DFT results

rhombohedral Bi$_2$Te$_3$, lattice parameters and atomic positions from r2SCAN+rVV10 / r2SCAN+rVV10 with independent particles and r2SCAN+rVV10's gap (remark: at long wavelengths) / refractive index (RI): 5.14 / linear birefringence: 0.260; vs experiment: refractive index 9.2
Li$_2$B$_4$O$_7$ (I4$_1$cd) / HSE06 / c$_{33}$: 42.2 GPa / c$_{44}$: 58.0 GPa / c$_{66}$: 58.8 GPa; vs experiment: C33 55.4 GPa (tetragonal), C44 58.5 GPa (tetragonal (4mm), single crystal), C66 46.7 GPa (tetragonal (4mm), single crystal)
Tl4Ta2S11 (P-1), on the r2SCAN+rVV10 structure / G0W0 and the Bethe-Salpeter equation, for the lowest exciton, which may be dark or indirect / theoretical optical bandgap (E$_g$^opt): 2.13 eV
sodalite-type Ca$_4$Al$_6$WO$_{16}$ (I$\bar{4}$3m) / r2SCAN+D4 / length of lattice vector a: 9.336 Å; vs experiment: a = 9.29 Å (diffraction)
NbFeSb (F-43m) / optB86b-vdW / magnetic moment per atom: 0.00 Bohr magnetons per atom
cubic perovskite KNbO$_3$ / MS2 / K$_0$: 192 GPa; vs experiment: KNbO3 (Amm2): bulk modulus 142 GPa (high-pressure X-ray diffraction)
Pb2O3 (P21/c) / HSE06+D3 / volume: 15.0 Å³ per atom; vs experiment: volume 15.28 Å³/atom (diffraction)
alpha-AlO(OH) / PBE+D3 / formation energy from the elements: -2.35 eV per atom; vs experiment: formation enthalpy -2000 kJ/mol for Al2O3(H2O) (diaspore, 298 K)
cubic NaClO$_3$ / GGA-PBEsol / length of lattice vector a: 6.577 Å; vs experiment: a = 6.568 Å (298 K)
Pb$_3$Bi(PO$_4$)$_3$ (Cc) / rev-vdW-DF2 / volume: 14.9 Å³ per atom
CsCl-type TmCd / revPBE / length of lattice vector a: 3.731 Å; vs experiment: a = 3.66 Å
zinc indium sulfide Zn$_2$In$_2$S$_5$ (R3m) / LDA / formation energy from the elements: -0.64 eV per atom